Computed values

ZnFe2LiAs2 [P4mm, #99] by MACE-MPA-0 (machine-learned potential) => bulk modulus B0 91 GPa
Pb2Si [Imm2, #44], uniaxial strain ∥ [100]: +0.75% by MACE-MPA-0 (machine-learned potential) => V/N 33.8 Å³/atom
PtIr3GeSi3 [Pm] by PET-OMat-S (machine-learned potential) (remark: without LO-TO splitting) => highest Γ-point phonon frequency 417 cm^-1
HfZn2SiO6 [R3, #146] by PBE (remark: doubtful: it includes the strain energy of another functional's geometry) => E_form -2.31 eV atom⁻¹
ordered Ge0.5Si2Sn0.5C2 [P3m1, #156], -0.75% (0001) biaxial strain by LDA (remark: doubtful) => near-Fermi-level density of states (DOS, window half-width ≈ 0.2 eV) 0.187 states/eV per atom
MnSe [I-4m2] by HSE06 => calculated band gap Eg 2.70 eV; vs observed: MnSe (NaCl type, Fm-3m): band gap 2.5 eV
tolbachite (CuCl2) [C2/m] by rev-vdW-DF2 => largest local magnetic moment (spin contribution) 0.478 μ_B; vs observed: ordered moment 0.5 μB (monoclinic layered, for Cu, 2 K, neutron powder diffraction)
Ni2CoRuSi8 [Cmmm, #65], +0.75% (001) biaxial strain by PET-OMat-S (machine-learned potential) => V/N 13.7 Å³/atom